Calculations on rhombohedral In5P3As2 (11-20) [R-3m] (film 5.8 angstroms in thickness) with r2SCAN+D4 yield a computed band-gap energy of 0.0 eV. Measurements on In5P3As2 (alloy, F-43m) find a band gap of 0.93 eV (film, 4 K, photoluminescence).

Calculations on a Cr dopant on a Mn site (Cr_Mn) in rhombohedral Mn2Al5 [R-3m] (substituted fraction x = 1/8) with PBEsol yield a mean density of states in a window of roughly ±0.4 eV centred on EF of 0.546 states/eV per atom.